DFT results

Calculations on hexagonal MoTiTe₄ [P6̄m2, #187] with rev-vdW-DF2 yield an enthalpy of formation of -0.42 eV per atom. With HSE06+D3, we obtain for CO₂ phase III (external pressure of 2 GPa) an electron band mass of 0.71 m_e. Calculations on Fe12NiPd3 [Pm-3m] with PET-OMat-S (machine-learned potential) yield a lowest ω_opt(Γ) (< 0 if imaginary) of 77.11 cm⁻¹. With rVV10, we obtain for tetragonal CuGa₄AlTe₈ [P4̄2m, #111] (under uniaxial strain of +3% in the [001] direction, other dimensions fixed) a computed E_gap of 0.15 eV. Calculations on monoclinic HfZr₂CrN₄ [C2, #5] with MACE-MPA-0 (machine-learned potential) yield a lowest ω_opt(Γ) (< 0 if imaginary) of 86.29 cm⁻¹. With SevenNet-0 (machine-learned potential), we obtain for orthorhombic Y₂ScIrIn₃Sn₂ [Amm2, #38] (remark: doubtful: it relaxed to a cell whose proportions differ from the given one's by over 8%) an isotropic shear modulus μ (Hill approximation) of 9.47 GPa, a modulus of elasticity (Hill average) of 26.97 GPa, an isotropic Poisson ratio (VRH) of 0.424, a longitudinal wave velocity of the polycrystalline aggregate of 3.087 km/s, a polycrystalline transverse sound velocity of 1.122 km/s and a Debye temperature derived from elastic moduli of 130.7 K. Calculations on CuAgSb2O4 [Pmn21] with DFT (PBEsol) yield an enthalpy of formation of -0.76 eV per atom. With GW (G0W0 from PBEsol), we obtain for Cd3Zn2Se3Te2 [Cm] (-0.75% uniaxial strain along [100]) a computed E_gap of 1.16 eV. Calculations on rhombohedral Ni₂ZrSnO₆ [R3, #146] (ferromagnetic (0001) planes stacked antiferromagnetically) with HLE17 yield a magnetic moment per atom of 0.00 μB per atom. With HISS, we obtain for 1T-ZrSe₂ (external pressure of 0.5 GPa) a computed direct band gap of 2.108 eV. Experiment gives ZrSe2 (P-3m1) at ambient pressure a smallest direct gap of 1.61 eV. With HSE06 hybrid DFT, we obtain for hexagonal NbMnAl [P6₃/mmc, #194] a magnetic moment per atom of 0.90 μB per atom. With r2SCAN meta-GGA, we obtain for tetragonal Al₄SnSiTe₂ [I4̄, #82] (ε_biax = +1% in the (001) plane) an elastic strain energy of 1.427 meV per atom and a mean biaxial stress (tension positive) of 0.805 GPa. Calculations on rhombohedral CuGeSbSe [R3m, #160] with HSE06 hybrid DFT (remark: doubtful: it includes the strain energy of another functional's geometry) yield an enthalpy of formation of -0.18 eV per atom. Calculations on hexagonal CoB [P6̄m2, #187] (with the lattice vectors of RuB) with DFT-LDA yield a density of states within about 0.2 eV of the Fermi energy of 0.766 states/eV per atom, an avg. Fermi velocity vF of 2.494 10⁵ m/s and a maximum local spin moment of 0.000 μ_B. Calculations on Ta3B4 [Immm] (+3% shear strain between [100] and [001]) with PET-OMat-S (machine-learned potential) yield an elastic strain energy of 5.976 meV per atom and a shear stress of 6.174 GPa. Calculations on monoclinic Pt₁₀NiPd [P2/m, #10] with mBEEF yield a density of states within about 0.4 eV of the Fermi energy of 1.004 states/eV per atom, a spin polarisation of the electronic states near the Fermi level of -3.54 % and a maximum local spin moment of 1.106 μ_B. Calculations on MgPd4Zn2Ga [Cmmm] with r2SCAN meta-GGA yield a lattice parameter along the a axis of 5.797 Å, a unit cell dimension b of 17.46 Å, a cell parameter along the c axis of 6.850 Å, a theoretical density of 9.346 g cm⁻³, a mean nearest-neighbour (NN) spacing of 2.650 Å and a d_min(Zn–first shell) of 2.652 Å. Calculations on C10H34N4Na2O22P4 [P-1] with HSE06+D3 (remark: doubtful: the cell isn't fully relaxed) yield an average volume per atom of 8.7 Å^3/atom. When it is measured, the volume is 8.98 Å³/atom (193 K, diffraction). Calculations on MnGe4S5 [I4] (spins alternating (001) planes) with DFT (PBEsol) yield a magnetic moment per atom of 0.00 μB per atom. Calculations on tetragonal ZrTiZnGa [I4̄m2, #119] (ε_biax = -2.4% in the (001) plane) with PET-OMat-S (machine-learned potential) yield an average volume per atom of 16.9 Å^3/atom. Calculations on rhombohedral ScSiO [R3̄m, #166] with mBJ yield a directionally averaged hole effective mass (harmonic mean) of 1.298 m_e and a median optical transition energy of 3.938 eV. With vdW-DF-C09, we obtain for LiBSe2 [I-42d] a computed direct band gap of 2.235 eV. Calculations on rhombohedral CaYB₂S₆ [R3̄, #148] (external pressure of 1.5 GPa) with r2SCAN meta-GGA yield a relative change in volume ΔV/V0 of -2.924 %. Calculations on tetragonal Mg₄ZrAg₅ [P4/mmm, #123] (ε_biax = -0.5% in the (110) plane) with DFT (PBEsol) yield a density of states within about 0.2 eV of the Fermi energy of 0.471 states/eV per atom, an elastic strain energy of 0.503 meV per atom and a mean biaxial stress (tension positive) of -0.786 GPa.